Calculated properties

Ta4RuRh5 [P-1] | r2SCAN meta-GGA | orbital-resolved DOS at EF for Ta 5d (eV⁻¹ per Ta atom) 0.91 | orbital-resolved DOS at EF for Ru 4d (eV⁻¹ per Ru atom) 0.42 | orbital-resolved DOS at EF for Rh 4d (eV⁻¹ per Rh atom) 0.49
Sc2NiRu5B2 [P4/mbm] | r2SCAN meta-GGA | spectral width of the indefinite-permittivity range 0.00 eV | ⟨ε2^inter⟩ (800–2500 nm) 55
Ca2MgAsN [P4/mmm] | r2SCAN meta-GGA | avg. Bader vol. (Ca) 13.2 Å3 | avg. Bader vol. (Mg) 7.0 Å3 | avg. Bader vol. (As) 42.2 Å3 | avg. Bader vol. (N) 20.1 Å3
Ag3In [I4/mmm] | r2SCAN meta-GGA | modulus of rigidity 20.1 GPa | Young modulus 56.2 GPa | Poisson's coefficient ν 0.40 | ρ_calc 9.92 g/cm³ | bulk modulus under hydrostatic loading 92.1 GPa | AU 5.5; vs measured: Ag3In (alloy, P63/mmc): Young's modulus 82.3 GPa (303 K, nanoindentation)
K2CuSi4O10 [P21/m] | r2SCAN+U | Curie-Weiss temperature θCW -1.1 K
CaAu2Ga2 [I4/mmm] | r2SCAN meta-GGA | Re(ε) at 633 nm -17 | ε2 at 633 nm 17
Sn4AsTe2S [P2/m] | r2SCAN+rVV10 | K0 56 GPa
C8H13F2N3O3S [P21] | r2SCAN+rVV10 shifted to the HSE06 gap | n(589 nm) at 51° from the a axis 1.60 | refractive index at 589 nm for light polarized along b 1.78 | RI at 589 nm (36° from the c axis) 1.84
Mn2HfGe4O12 [P4/nbm] | r2SCAN+U | E_hull 0.0 meV per atom | ρ_calc 5.64 g/cm³ | formation energy with SOC -2.285 eV per atom
Rb2NbSe2S [C2/m] | r2SCAN+rVV10 | Vzz(Nb) -9.16 ×10²¹ V/m² | asymmetry parameter of the electric field gradient at Nb 0.82 | absolute value of the nuclear quadrupole coupling constant of niobium 70.8 MHz | highest Nb NQR frequency 11.1 MHz | Vzz(S) -2.26 ×10²¹ V/m² | asymmetry parameter of the electric field gradient at S 0.23
SbO2F [Cc] | HSE06 hybrid DFT | theoretical Eg 3.23 eV
Ag9Zn2In [P4/mmm] | r2SCAN meta-GGA | interband contribution to ε2 at 3 eV 3.2 | interband contribution to ε2 at 5 eV 3.6
Fe2CoSi [Immm] | r2SCAN meta-GGA | elastic stiffness constant C44 59.9 GPa | elastic stiffness constant C55 129 GPa | elastic stiffness constant C66 172 GPa
KFe2PdI8 [P-1] | r2SCAN+U+rVV10 | avg. Bader vol. (K) 23.9 Å3 | avg. Bader vol. (Fe) 15.9 Å3 | avg. Bader vol. (Pd) 17.6 Å3 | avg. Bader vol. (I) 45.5 Å3
MgZnV4O10 [Amm2] | r2SCAN+U | largest spin magnetic moment in an atom-centered sphere 0.72 Bohr magnetons | average spin splitting in the highest 1 eV of occupied states 0.001 eV | average spin splitting in the lowest 1 eV of unoccupied states 0.003 eV | energy by which the best altermagnetic configuration is favored over the best non-altermagnetic one 0.5 meV per magnetic atom
Bi2ZnVO6 [Cm] | r2SCAN+U | absolute local spin moment on V including SOC 0.72 Bohr magnetons